Calculations on the (100) face of tetragonal Mg₃SSe₂ (#119) (4.1 Å film) with DFT (r2SCAN) yield a calculated Eg^dir of 3.747 eV.
Calculations on matlockite-type BiOBr with LDA (VWN) yield a calculated Eg^dir of 2.227 eV. Experimentally, BiOBr (P4/nmm) has a smallest direct gap of 3.0 eV (293 K, optical absorption).
Calculations on the (010) face of orthorhombic In₂AlAs₂Sb (#44) (8.7 Å film) with DFT (PBEsol) yield a calculated Eg^dir of 0.718 eV.
Calculations on the (110) surface of InBi (F-43m) (7.3 Å film) with DFT (PBEsol) (remark: doubtful: the gap is so narrow that the bands may be crossed or inverted) yield a calculated Eg^dir of 0.300 eV.
With PBE0@PBE, we obtain for trigonal Ca₂PbF₆ (calcium lead fluoride) (#164) a calculated Eg^dir of 7.094 eV.
Calculations on antifluorite Na₂Se with HSE06@PBE yield a calculated Eg^dir of 2.947 eV.
With HSE06@PBE, we obtain for a two-dimensional crystal of monoclinic W₂MoS₃Se₃ (#8) (2 layers) a calculated Eg^dir of 1.994 eV.
With DFT (PBEsol), we obtain for the (010) face of monoclinic ordered Sc₀.₅In₀.₅N (#12) (6.5 Å film) a calculated Eg^dir of 0.329 eV.
With RPBE, we obtain for the (112̄0) face of rhombohedral perovskite LaGaO₃ (8.4 Å film) a calculated Eg^dir of 2.728 eV. In the lab, bulk LaGaO3 (orthorhombic perovskite, Pnma) shows a band gap of 4.4 eV.
With DFT (PBEsol), we obtain for the (100) face of tetragonal SnSi₂ (tin silicide) (#119) (6.1 Å film, hydrogen-capped) a calculated Eg^dir of 0.904 eV.
With DFT (r2SCAN), we obtain for WSSe (P-3m1) a calculated Eg^dir of 1.837 eV. Experiment gives WSSe (alloy, P63/mmc) an optical gap of 1.77 eV (1 layer, micro-photoluminescence peak).
With DFT (PBE), we obtain for the (112̄0) face of rhombohedral ordered PbSe₀.₅Te₀.₅ (#166) (4.4 Å film) a calculated Eg^dir of 1.330 eV. Measurements on bulk PbSe0.5Te0.5 (alloy, Fm-3m) find a band gap of 0.3 eV (300 K, optical gap).